DFT results

Crystal	Symmetry	Case	Theory	Result	measured
Cu$_3$Si	No. 225	on the lattice of Fe3Si	HSE06 hybrid DFT	C44 100.3 GPa; VRH Poisson's ratio 0.393	-
Ca$_4$CdPb$_2$	No. 166	-	r2SCAN meta-GGA	C44 23.62 GPa; VRH Poisson's ratio 0.204; longitudinal acoustic velocity (polycrystalline average) 3.594 km s⁻¹; v$_t$ (polycrystal) 2.191 km s⁻¹; elastic Debye temperature θ$_D$ 226.4 K	-
PbMoO$_4$	No. 88	at 16 GPa	PET-MAD-S 1.6 (machine-learned potential)	C44 33.04 GPa; VRH Poisson's ratio 0.429; longitudinal acoustic velocity (polycrystalline average) 4.542 km s⁻¹; v$_t$ (polycrystal) 1.597 km s⁻¹; elastic Debye temperature θ$_D$ 231.4 K	PbMoO4 (I41/a) at ambient pressure: C44 = 26.4 GPa (experiment of Gabrielyan 1975); PbMoO4 (I41/a) at ambient pressure: Poisson's ratio = 0.348 (298 K, Hill average from single-crystal elastic constants, ultrasonic pulse), longitudinal speed of sound = 3.66 km/s, transverse speed of sound = 1.899 km/s (298 K, Hill average from single-crystal elastic constants, ultrasonic pulse), Debye temperature = 190 K (from elastic constants)
HfPd4In3	R-3m	-	PET-OMAD-S (machine-learned potential)	C44 29.53 GPa; VRH Poisson's ratio 0.385; longitudinal acoustic velocity (polycrystalline average) 3.958 km s⁻¹; v$_t$ (polycrystal) 1.712 km s⁻¹; elastic Debye temperature θ$_D$ 222.9 K	-
NdScAs	No. 139	-	SevenNet-l3i5 (machine-learned potential)	C44 29.59 GPa; VRH Poisson's ratio 0.296; longitudinal acoustic velocity (polycrystalline average) 4.288 km s⁻¹; v$_t$ (polycrystal) 2.307 km s⁻¹; elastic Debye temperature θ$_D$ 266.5 K	-
ordered Cd$_{0.75}$Hg$_{0.25}$Se$_{0.25}$Te$_{0.75}$	No. 156	-	GGA-PBEsol	C44 11.49 GPa; VRH Poisson's ratio 0.360; longitudinal acoustic velocity (polycrystalline average) 3.112 km s⁻¹; v$_t$ (polycrystal) 1.456 km s⁻¹; elastic Debye temperature θ$_D$ 152.4 K	-
Cd$_3$Hg$_4$STe$_6$	No. 160	-	Stillinger-Weber (force field)	C44 16.20 GPa; VRH Poisson's ratio 0.323; longitudinal acoustic velocity (polycrystalline average) 3.120 km s⁻¹; v$_t$ (polycrystal) 1.595 km s⁻¹; elastic Debye temperature θ$_D$ 166.9 K	-
ordered Zr$_{1.5}$Ti$_{0.5}$CSn	No. 156	-	PET-OMAD-S (machine-learned potential)	C44 83.04 GPa; VRH Poisson's ratio 0.241; longitudinal acoustic velocity (polycrystalline average) 5.638 km s⁻¹; v$_t$ (polycrystal) 3.293 km s⁻¹; elastic Debye temperature θ$_D$ 424.4 K	-